DFT results

Calculations on Pa₁₄Ni₈Cu₄₂Al (space group #174) with r2SCAN yield an atomic volume of 14.8 A^3/atom.

With PBEsol, we obtain for SrRu₂Sn₂ (space group #139) an atomic volume of 22.4 A^3/atom.

With PBEsol, we obtain for Ca₂Pd (space group #139) an atomic volume of 27.3 A^3/atom.

Calculations on BaIr₂In₉ (space group #191) with r2SCAN yield an atomic volume of 24.9 A^3/atom. In experiments on BaIr2In9 (P6/mmm), the volume is 24.16 Å³/atom (293 K, diffraction).

With r2SCAN, we obtain for ordered LiCd₀.₅Zn₀.₅F₃ (space group #148) an atomic volume of 11.6 A^3/atom.

With BEEF-vdW, we obtain for SrAuSi (space group #187) an atomic volume of 25.2 A^3/atom.

With r²SCAN+rVV10, we obtain for Zn₃ONBr (space group #156) an atomic volume of 15.7 A^3/atom.

With r2SCAN, we obtain for WPdP₈ (space group #163) an atomic volume of 15.4 A^3/atom.

Calculations on Y₂Ru₃Si₅ (space group #72) with r2SCAN yield an atomic volume of 16.2 A^3/atom.

With r2SCAN, we obtain for Li2MoGa4 (space group I4/mmm) an atomic volume of 15.7 A^3/atom.

Calculations on defect chalcopyrite ZnGa₂Se₄ with r2SCAN yield an atomic volume of 24.2 A^3/atom.

With rev-vdW-DF2, we obtain for SrBi₃O₄Br₃ (space group #107) an atomic volume of 20.8 A^3/atom.

Calculations on MgPd5Al3Si (space group R3m) with r2SCAN yield an atomic volume of 14.3 A^3/atom.

Calculations on Cs3HTe (space group Pm-3m) with r2SCAN yield an atomic volume of 41.1 A^3/atom.

Calculations on NiSiSe (space group Pca21) with r²SCAN+rVV10 yield an atomic volume of 15.2 A^3/atom.

With r2SCAN, we obtain for Hf₂ON₂ (space group #71) an atomic volume of 13.6 A^3/atom.